Simulation summary

PBEsol gives ferroelectric LiNbO$_3$ (+1% biaxial strain in the (11-20) plane) (remark: without LO-TO splitting) a highest phonon wavenumber at q = 0 (without LO–TO splitting) of 871 cm⁻¹. Measurements on unstrained LiNbO3 (R-3) find a highest zone-centre phonon of 738 cm⁻¹ (powder, Raman scattering). PBEsol gives CuAu-ordered GaAlAs$_2$ (-1.5% biaxial strain in the (100) plane) (remark: without LO-TO splitting) a highest phonon wavenumber at q = 0 (without LO–TO splitting) of 374 cm⁻¹.